Computed values

Compound & Space group & Case & Method & Remark & Volume [Å³ per atom] & experimental value \\
\hline
NaCdI$_{3}$ & R$\bar{3}$ & - & vdW-DF2 & - & 40 & - \\
Ba$_{2}$PbS$_{3}$ & P$\bar{3}$m1 & - & WC & - & 30 & - \\
VPt3 & P63/mmc & - & vdW-DF-cx & - & 15 & VPt3 (Pm-3m): volume 14.49 Å³/atom (diffraction) \\
Mg$_{2}$Fe$_{2}$Ge$_{2}$N & C2/m & - & PBEsol & - & 14 & - \\
GeSi7 & Cm & -1.6% biaxial strain in the (010) plane & MACE-MPA-0 (machine-learned potential) & - & 20 & - \\
KYZnCl$_{6}$ & P312 & - & r²SCAN & - & 29 & - \\
Si$_{2}$C$_{3}$ & Imma & - & r2SCAN+D3(BJ) & - & 11 & - \\
orthorhombic CaZrO3 & Pnma & - & HSE06 & - & 13 & volume 12.87 Å³/atom (diffraction) \\
NiTeBr & R3m & - & r2SCAN+rVV10 & - & 23 & - \\
2H-WTe$_{2}$ & - & at 2 GPa & rev-vdW-DF2 & - & 24 & - \\
Au$_{4}$AgSn & Cmmm & - & r²SCAN & - & 19 & - \\
Cr4AgHgSe8 & F-43m & - & optPBE-vdW & - & 23 & - \\
PbGeAs2 & Fdd2 & - & PET-OMat-S (machine-learned potential) & doubtful: it relaxed to a cell whose proportions differ from the given one's by over 8% & 27 & - \\
WSe2 & P-6m2 & at 8 GPa & r2SCAN+D3(BJ) & - & 20 & WSe2 (P63/mmc) at ambient pressure: volume 20.15 Å³/atom (diffraction) \\
IrNi$_{6}$ & R$\bar{3}$m & - & SevenNet-l3i5 (machine-learned potential) & - & 12 & - \\
DyCu3B2 & P6/mmm & - & PBEsol & - & 12 & - \\